[r²SCAN] palladium (#225), +0.75% biaxial strain in the (001) plane: density of states within about 0.2 eV of the Fermi level = 2.059 states/eV per atom, mean Fermi velocity = 2.886 10⁵ m/s, Drude plasma energy (mean over directions) = 7.266 eV, Drude plasma energy (in the basal plane) = 7.271 eV, Drude plasma energy (along c) = 7.255 eV, resistivity times mean free path, ρλ (mean over directions) = 4.460 10⁻¹⁶ Ω m² [measured: unstrained Pd (Fm-3m): plasma energy = 6.5 eV (crystalline, Drude fit), plasma energy = 5.46 eV (Drude fit by eye to infrared optical constants)]